Simulation summary

| crystal | space group | system | functional | remark | result | measured |
|---|---|---|---|---|---|---|
| Fe9O10 | P-1 | - | r²SCAN+U+rVV10 | - | compression modulus 142 GPa | - |
| LuPtSn | P-62m | - | PBEsol | - | calculated density 13.28 g/cc; total density of states (TDOS) at EF 0.33 per eV per atom | - |
| NbMg8Sb3N12 | P2 | - | r²SCAN | - | modulus of rigidity 131 GPa; tensile modulus 314 GPa | - |
| AlSc3Mn2Mg2Li4O12 | C2 | - | r²SCAN+U | - | compression modulus 147 GPa | - |
| Lu2Pd2Pb | P4/mbm | - | r²SCAN | - | modulus of rigidity 31 GPa; tensile modulus 84 GPa | - |
| Fe7ZnO12 | P-1 | - | r²SCAN+U | - | decomposition energy ΔEd (compound minus competing phases) 40 meV/atom | - |
| Ag4Mg8Ga3SbSe16 | P-4m2 | - | HSEsol | - | formation enthalpy -0.91 eV atom⁻¹ | - |
| Ta2Cd4O9 | Cc | - | r²SCAN | - | modulus of rigidity 55 GPa; tensile modulus 148 GPa | - |
| Th4Ba2LiKN3F13 | Cmmm | - | r²SCAN+rVV10 | - | volume 15.0 Å3/atom | - |
| Ba4Na2O5 | R-3m | - | r²SCAN+rVV10 | - | magnetic moment per atom 0.00 Bohr magnetons per atom | - |
| TaAgTeO6(0001) | P312 | - | r²SCAN | - | surface energy γ 0.31 J/m² | - |
| Tb2Ge2O7(0 0 1) | P41212 | - | r²SCAN | 4f levels left out | VBM depth below vacuum 5.96 eV | - |
| Gd2MgZrO6 | P21/c | - | r²SCANh | - | magnetic moment per atom 0.00 Bohr magnetons per atom | - |
| InZn4Mg11S16 | I-42m | - | r²SCAN | - | formation enthalpy -1.37 eV atom⁻¹ | - |
| Y3IrTe2 | C2/m | (10-1) surface | RPBE | - | DFT (RPBE) adsorption energy for F* -1.89 eV | - |
| Ba3NTe | Imma | - | r²SCAN | - | compression modulus 22 GPa | - |
| AlZnSbSe(11-20) | R3m | - | r²SCAN+rVV10 | - | surface energy γ 0.56 J/m² | - |
| NiZnP2S6 | P21/c | - | HSE06 | - | calculated Eg 2.82 eV | - |
| X2-Y2SiO5 | C2/c | - | a search for surface states (r²SCAN) | may differ on a face or cut of like energy | calculated total extent of surface states into the band gap 0.72 eV; calculated energy by which filled surface states extend into the bandgap 0.19 eV; calculated extent of unoccupied surface states into the band gap 0.53 eV | - |
| Y2HfS5 | Pnma | - | r²SCAN | - | volume 20.3 Å3/atom | volume 19.96 Å³/atom (diffraction) |
| CoMn2As3(01-13) | P-3m1 | - | r²SCAN | - | surface energy γ 0.98 J/m² | - |
| Ga3Ni2(01-11) | P-3m1 | - | r²SCAN | on (01−11), O next to Ga, H to Ni | r²SCAN barrier height Eb for dissociative chemisorption of gaseous H2O 0.26 eV; H2O dissociation barrier relative to the adsorbed molecule at the r2SCAN level 0.73 eV; DFT-r2SCAN transition-state energy for bond cleavage in H2O 0.26 eV; final-state energy for H2O dissociation onto adjacent sites (r2SCAN) -0.42 eV | - |
| ScBO3 | C2/c | - | r²SCAN | - | calculated density 3.64 g/cc; decomposition energy ΔEd (compound minus competing phases) 24 meV/atom; cohesive energy of the solid 7.00 eV atom⁻¹ | ScBO3 (calcite type, R-3c): density 3.45 g/cm³ |
| TiBa3O5(1 1 1) | P4/ncc | - | r²SCAN+U | perhaps lowered by a distortion | surface energy γ 0.77 J/m² | - |
| LuFe2SiC | Cmcm | - | r²SCAN | - | compression modulus 149 GPa | - |
| Hf5W3O19 | C2 | - | r²SCAN | - | modulus of rigidity 75 GPa; tensile modulus 188 GPa | - |
| MgAl2Te4 | R-3m | - | r²SCAN+rVV10 | - | volume 30.9 Å3/atom | - |
| chalcopyrite SnMgP2 | - | - | HSE06 | - | calculated Eg (direct) 2.10 eV; calculated Eg (with SOC) 2.09 eV | - |
| Fr2O | Fm-3m | - | r²SCAN+rVV10 | - | volume 33.2 Å3/atom | - |
| CuNi5Ge2(1 0 1) | I4/mmm | slab: large | the study of adsorption in HSE06+D4 (starting from r²SCAN's structures) | on one of two sides that nearly tie | adsorption energy ΔE_H calculated with HSE06+D4 -1.02 eV; adsorption energy E_ads of CH3 calculated using HSE06 with the D4 dispersion correction -0.05 eV; HSE06-D4 adsorption energy of H relative to that of CH3 -0.97 eV | - |
| matlockite (PbClF) | P4/nmm | (001) surface | r²SCAN+rVV10 | - | VBM depth below vacuum 7.58 eV | - |
| AlYTe3 | Cmc21 | - | HSE06 | - | calculated Eg 1.60 eV | - |